crystal & space group & system & functional & remark & result & experimental value \\
\hline
FePd & #166 & - & DFT-PBE & - & magnetic moment 1.62 μ_B/atom & Fe0.5Pd0.5 (alloy, Fm-3m): saturation moment per atom = 1.586 μB \\
ordered AlTe$_{0.25}$Se$_{0.5}$S$_{0.25}$ & #156 & fixed Ga$_{4}$TeSe$_{2}$S cell & HSE06@PBE & - & calculated minimum vertical band gap 2.090 eV & - \\
RbCuMnS$_{2}$ & #119 & (100) in-plane biaxial strain of +1% & DFT-PBEsol & - & directionally averaged hole effective mass (harmonic mean) 1.089 mₑ; maximum local spin moment 3.623 Bohr magnetons; ΔE vs. the undeformed cell 0.931 meV atom⁻¹; mean biaxial stress (tension positive) 0.836 GPa & - \\
LaPb$_{2}$TaO$_{6}$ & #225 & - & SevenNet-0 (machine-learned potential) & - & E$_{form}$ -2.22 eV per atom & - \\
ordered Mg$_{0.5}$Zn$_{0.5}$Cl$_{2}$ & - & two-dimensional (2D) nanosheet & DFT-PBE & - & cell length a 3.627 angstrom; unit cell dimension b 6.276 angstrom; avg. NN distance r$_{NN}$ 2.496 angstrom; vertical height h between the lowest and highest atoms 2.760 angstrom & - \\
ReCu & P4/mmm & - & PET-OMAD-S (machine-learned potential) & - & isotropic shear modulus μ (Hill approximation) 62.48 GPa; VRH Young's modulus 173.4 GPa; stiffness matrix element C11 404.0 GPa; stiffness matrix element C12 284.3 GPa; stiffness matrix element C13 168.3 GPa; stiffness matrix element C33 321.3 GPa & - \\
GaAl$_{2}$PAs$_{2}$ & #8 & - & GFN1-xTB (tight binding) & - & Debye temperature from elastic constants 345.2 K & - \\
NaCl & #225 & fixed NaBr cell & DFT-PBE & - & calculated minimum vertical band gap 4.429 eV & unstrained NaCl (NaCl structure, Fm-3m): band gap = 8.5 eV (approximate value) \\
Sc$_{3}$Si$_{2}$N$_{3}$O$_{4}$ & #119 & - & DFT-PBEsol & - & mean atomic volume 9.4 Å³ per atom & - \\
Sb$_{2}$Se$_{2}$Te & - & two-dimensional (2D) nanosheet & DFT (LDA) & doubtful & ionization potential (IP) 5.30 eV & - \\
Ta4MnZn3Al4 & Amm2 & - & DFT-PBE & - & mean atomic volume 15.2 Å³ per atom & - \\
Cd2SSe & P3m1 & on the lattice of Hg2SSe & DFT-r2SCAN & - & stiffness matrix element C33 82.71 GPa; stiffness matrix element C44 14.32 GPa; isotropic Poisson ratio (VRH) 0.347; polycrystalline longitudinal elastic wave velocity v$_{l}$ 3.785 km s⁻¹; transverse elastic wave velocity in the polycrystal 1.833 km s⁻¹; Debye temperature from elastic constants 202.2 K & - \\
TiMo$_{2}$B$_{6}$ & #166 & - & DFT-PBE & - & mean atomic volume 8.7 Å³ per atom & - \\
wurtzite GaSb & - & -3% biaxial strain parallel to (10$\bar{1}$0), zero out-of-plane strain & DFT-PBEsol & - & avg. NN distance r$_{NN}$ 2.589 angstrom; shortest center-to-vertex distance in the Sb coordination polyhedron 2.589 angstrom; longest Sb–neighbour distance in the first coordination sphere 2.602 angstrom & - \\
SnWO5 & Pm & at 16 GPa & DFT-PBE & - & longest O–neighbour distance in the first coordination sphere 2.113 angstrom; relative volume variation -12.60 % & - \\
WS$_{2}$ & - & two-dimensional (2D) nanosheet, isotropic in-plane strain of +1% & DFT-PBE & - & lowest zone-center optical phonon frequency (negative if imaginary) 283.8 cm⁻¹ & - \\
RePdAgIn & #216 & fixed MnPdAgIn cell & DFT-r2SCAN & - & magnetic moment 0.65 μ_B/atom & - \\
AgZn2GaO4 & P2/m & +2.4% uniaxial strain along [001], other dimensions held & DFT-PBEsol & - & directionally averaged hole effective mass (harmonic mean) 0.621 mₑ; ΔE vs. the undeformed cell 6.035 meV atom⁻¹; uniaxial tensile stress (negative in compression) 7.422 GPa & - \\
FeNi3B2 & Fmm2 & - & DFT-r2SCAN & not the ground state & magnetic moment 0.50 μ_B/atom & - \\
Fe$_{2}$Si$_{3}$ & #116 & - & DFT (LDA) & - & calculated minimum vertical band gap 0.229 eV & - \\
TaVSe$_{5}$ & #6 & 4 GPa & SCAN & - & magnetic moment 0.08 μ_B/atom & - \\
Mg3Ir & P63/mmc & - & DFT-PBEsol & - & near-Fermi-level density of states (DOS, window half-width ≈ 0.2 eV) 0.322 states/eV per atom & - \\
ZnCd$_{2}$F$_{2}$Br$_{4}$ & #123 & - & DFT-r2SCAN & - & E$_{form}$ -1.45 eV per atom & - \\
TiWCo$_{4}$ & #51 & - & PET-OMat-S (machine-learned potential) & without LO-TO splitting & highest Γ-point phonon frequency 382 cm⁻¹ & - \\